{"formula": "Nb4NiP", "sg": "P4/mcc, tetragonal", "case": "(101) slab, thickness t = 7.7 Å", "xc": "DFT-PBEsol", "near-Fermi-level density of states (DOS, window half-width ≈ 0.2 eV) [states/eV per atom]": 1.024}
{"formula": "germanous oxide", "case": "S_O in a sheet, site fraction 1/16", "xc": "DFT-r2SCAN", "lattice constant a [angstrom]": 2.995, "b [angstrom]": 4.349, "distance between the outermost atomic planes [angstrom]": 2.630, "average nearest-neighbor distance at the 3-coordinate dopant site [angstrom]": 2.370, "change in the in-plane area per atom [%]": 1.568}
{"formula": "Ni2Ge3O8", "sg": "C2/m", "case": "(100) surface, 4.7 Å film", "xc": "MACE-MPA-0 (machine-learned potential)", "E_surf [J m-2]": 0.8}
{"formula": "Sc6N5", "sg": "C2/m, monoclinic", "xc": "DFT-r2SCAN", "near-Fermi-level density of states (DOS, window half-width ≈ 0.4 eV) [states/eV per atom]": 0.202, "polycrystalline shear modulus in the Voigt-Reuss-Hill approximation [GPa]": 137.0, "Hill Young's modulus EH [GPa]": 325.9, "isotropic Poisson ratio (VRH)": 0.189, "polycrystalline longitudinal sound velocity [km s⁻¹]": 9.354, "speed of sound (shear waves, polycrystal) [km s⁻¹]": 5.790}
{"formula": "ScZr2N3", "sg": "P-3m1, trigonal", "case": "(10-10) slab, thickness t = 11.1 Å", "xc": "DFT-r2SCAN", "E_surf [J m-2]": 3.1}
{"formula": "LaTiPt2Zn", "sg": "I-4m2, tetragonal", "case": "(100) slab, thickness t = 8.1 Å", "xc": "PBEsol+DMFT", "largest screened d-shell local moment in the paramagnetic phase [μB]": 0.616, "largest equal-time local magnetic moment of any d shell [μB]": 1.703, "quasiparticle mass enhancement": 1.259}
{"formula": "SnGe6Si", "sg": "I-4, tetragonal", "case": "As_Ge (site 2 of 3), site fraction 1/24", "xc": "r²SCAN+rVV10", "theoretical gap between the highest occupied and lowest unoccupied levels [eV]": 0.000}
{"formula": "HfPt3S8", "sg": "C2/m", "case": "sheet, 1 layer", "xc": "r²SCAN+D3(BJ)", "hole effective mass (harmonic mean over directions) [mₑ]": 1.112}
{"formula": "SrPtSb", "sg": "P-6m2, hexagonal", "xc": "rev-vdW-DF2", "remark": "doubtful: it includes the strain energy of another functional's geometry", "formation energy per atom [eV atom⁻¹]": -0.9}
{"formula": "TaWMo3", "sg": "I4mm, tetragonal", "case": "Nb_W, site fraction 1/5", "xc": "AM05", "remark": "doubtful: it includes the strain energy of another functional's geometry", "substitutional energy [eV]": -0.2}
{"formula": "SrPd4In", "sg": "F-43m, cubic", "case": "neutral Pd_Sr, 24-atom supercell, elemental reference states", "xc": "BEEF-vdW", "formation enthalpy [eV]": 2.3}
{"formula": "AgCu6Ga", "sg": "Amm2, orthorhombic", "xc": "DFT-PBEsol", "lattice constant a [angstrom]": 4.235, "b [angstrom]": 5.209, "c-axis lattice parameter [angstrom]": 8.997, "mass density [g cm⁻³]": 9.352, "average nearest-neighbor distance ⟨dNN⟩ [angstrom]": 2.557, "average distance from Ag to its 12 nearest neighbors [angstrom]": 2.613}
{"formula": "RbYIn2Cl6", "sg": "R3, rhombohedral", "case": "neutral V_Cl (site 1 of 2), cell size N_atoms = 30", "xc": "DFT-r2SCAN", "total magnetic moment per cell [μB]": 1, "maximum spin magnetic moment on a single atom [μB]": 0.149}
{"formula": "ScZrRh2", "sg": "Fm-3m", "xc": "TM", "theoretical VBM–CBM gap [eV]": 0.0}
{"formula": "In2GeGa2Te5", "sg": "Cm, monoclinic", "case": "Al_Ga (site 2 of 2), site fraction 1/6", "xc": "MACE-MPA-0 (machine-learned potential)", "substitutional energy [eV]": -0.1}
{"formula": "Cu2SnS2Se", "sg": "Cmc2_1, orthorhombic", "xc": "DFT (LDA)", "remark": "doubtful: it includes the strain energy of another functional's geometry", "formation energy per atom [eV atom⁻¹]": -0.4}
{"formula": "InGa2As3", "sg": "Pmm2", "case": "neutral Ga-on-In antisite, 24-atom cell, from the pure elements", "xc": "r²SCAN+D3(BJ)", "formation enthalpy [eV]": -0.2}
{"formula": "vacancy-ordered double perovskite cesium hexabromostannate(IV)", "experimental value": "a = 10.77 Å (powder, diffraction)", "xc": "DFT-r2SCAN", "lattice constant a [angstrom]": 10.98, "mass density [g cm⁻³]": 4.338, "average nearest-neighbor distance ⟨dNN⟩ [angstrom]": 2.908, "shortest interatomic distance d_min [angstrom]": 2.630}
{"formula": "Y2Cu3Zn4Al", "sg": "P-4m2, tetragonal", "case": "Pb_Al, site fraction 1/4", "xc": "DFT-r2SCAN", "substitutional energy [eV]": 0.7}
{"formula": "Sc5Si2Te2", "sg": "Cmce, orthorhombic", "case": "(001) slab, thickness t = 10.8 Å", "xc": "PET-OMat-S (machine-learned potential)", "E_surf [J m-2]": 1.0}
{"formula": "Ti5In4", "sg": "I4/mmm, tetragonal", "case": "(110) slab, thickness t = 21.4 Å", "xc": "DFT-PBEsol", "near-Fermi-level density of states (DOS, window half-width ≈ 0.2 eV) [states/eV per atom]": 1.020}
{"formula": "CsMgKTe2", "sg": "C2/m, monoclinic", "xc": "DFT-PBEsol", "polycrystalline shear modulus in the Voigt-Reuss-Hill approximation [GPa]": 5.68, "Hill Young's modulus EH [GPa]": 14.92, "maximum phonon frequency at Γ (simulation cell) [cm-1]": 255.8, "isotropic Poisson ratio (VRH)": 0.312, "polycrystalline longitudinal sound velocity [km s⁻¹]": 2.427, "speed of sound (shear waves, polycrystal) [km s⁻¹]": 1.267}
{"formula": "TaGaOCl4", "sg": "C2, monoclinic", "case": "two-dimensional structure, 1L", "xc": "HISS+SOC", "theoretical VBM–CBM gap [eV]": 3.2}
{"formula": "silicon ditelluride", "case": "Sb_Si in a sheet, site fraction 1/8", "xc": "DFT-HSE06", "work function Φ [eV]": 5.0}